Simulation summary

TaWCrAsP2 [Cm] | LDA | mass density: 10.77 g/cc | mean NN distance: 2.413 Å | unit cell dimension a: 6.387 Å | b-axis lattice constant: 6.411 Å | unit-cell edge length c: 8.487 Å | lattice angle β of the conventional cell: 100.8 deg
orthorhombic ordered Hf<sub>0.25</sub>Ti<sub>0.75</sub>N [#65], +2% isotropic strain within the (100) plane | PBEsol | average DOS within approximately ±0.2 eV of the Fermi level: 0.414 states/eV per atom | ΔE vs. the undeformed cell: 13.78 meV/atom | mean biaxial stress (tension positive): 11.07 GPa
ferroelectric LiNbO<sub>3</sub> | WC (remark: doubtful) | effective mass of electrons: 1.39 m_e
rhombohedral InSbNi<sub>2</sub>O<sub>6</sub> [#146] | r2SCAN | frequency of the lowest Γ-point optical mode (negative values denote imaginary frequencies): 155.2 cm-1
rhombohedral Hf<sub>2</sub>GeSiO<sub>8</sub> [#160] | PBE | mass density: 3.312 g/cc | mean NN distance: 1.730 Å | unit cell dimension a: 5.915 Å | unit-cell edge length c: 29.08 Å | mean Hf-site bond distance (CN = 4): 1.936 Å
rhombohedral Mg<sub>2</sub>AsI [#160], +3% uniaxial deformation along [11-20] | PBE+D3(BJ) | theoretical minimum direct band gap: 0.651 eV
orthorhombic Ga<sub>3</sub>PAsSb [#44] | r2SCAN+D3(BJ) | frequency of the lowest Γ-point optical mode (negative values denote imaginary frequencies): 22.78 cm-1
hexagonal InAl<sub>2</sub>N<sub>3</sub> [#186] | PBEsol | effective mass of electrons: 0.21 m_e
wurtzite InSb | PBEsol (remark: without LO-TO splitting) | maximum zone-center phonon frequency (no LO-TO splitting): 175 cm-1; vs lab value: InSb (zinc blende, F-43m): highest zone-centre phonon = 180 cm⁻¹ (Raman spectroscopy)
rhombohedral ordered In<sub>1.5</sub>Ga<sub>0.5</sub>S<sub>3</sub> [#146], -3% isotropic strain within the (0001) plane | revTPSS | hole eff. mass (directional harmonic avg.): 0.585 m_e | ΔE vs. the undeformed cell: 19.98 meV/atom | mean biaxial stress (tension positive): -4.984 GPa
tetragonal TiTaCo<sub>6</sub> [#123], +3.6% [100] uniaxial strain, lateral dimensions fixed | PBE | average DOS within approximately ±0.2 eV of the Fermi level: 1.089 states/eV per atom
orthorhombic CoNi [#74] | LDA | magnetic moment per atom: 1.16 μ_B/atom; vs lab value: CoNi (alloy, Fm-3m): saturation moment per atom = 1.235 μB (magnetic induction)
Bi2O2Se [I4/mmm], +3% shear strain between [100] and [001] | PBE | theoretical minimum direct band gap: 1.302 eV
L21 Ni<sub>2</sub>MnIn, -1.6% isotropic strain within the (001) plane | PBEsol | magnetic moment per atom: 1.06 μ_B/atom; vs lab value: unstrained Ni2MnIn (Fm-3m): saturation moment per atom = 1.143 μB (low-temperature magnetization)
LuLaTe<sub>6</sub>, 2D sheet, both in-plane lattice constants changed by +1.5% | PBEsol (remark: doubtful) | average DOS within approximately ±0.2 eV of the Fermi level: 0.303 states/eV per atom
HfZrTi2O8 [Pm], +1.5% uniaxial strain along [010] | PBEsol | V/N: 18.6 Å³/atom